DFT results

[HSE06 hybrid DFT] MgLuNO in P4/mmm: calculated smallest direct gap = 2.131 eV
[WC+SOC] rock-salt magnesium telluride, +1.5% biaxial strain parallel to (111) (remark: doubtful: the gap is so narrow that the bands may be crossed or inverted): calculated smallest direct gap = 1.623 eV; vs measured: unstrained MgTe (F-43m): band gap = 3.5 eV (quoted in the Experimental column of Table 1)
[TPSS] chalcopyrite-type CuPN₂, under uniaxial strain of +2.4% in the [001] direction: calculated smallest direct gap = 2.168 eV
[evGW0@r2SCAN] GaAlNSb in Cc: calculated smallest direct gap = 1.567 eV
[SG4] cesium lead tribromide in I4/mcm: calculated smallest direct gap = 1.689 eV
[PBE0] magnesium germanium nitride in P3m1, under uniaxial strain of -1% in the [0001] direction: calculated smallest direct gap = 2.185 eV; vs measured: MgGeN2 (Pna21): band gap = 4.28 eV (film, optical transmittance)
[HSE06+D3(BJ)] ZrSn₂S₄Se₂ in P3m1, at 3 gigapascals: calculated smallest direct gap = 1.700 eV
[B1WC] spinel germanium(IV) nitride, at 2.5 gigapascals: calculated smallest direct gap = 3.436 eV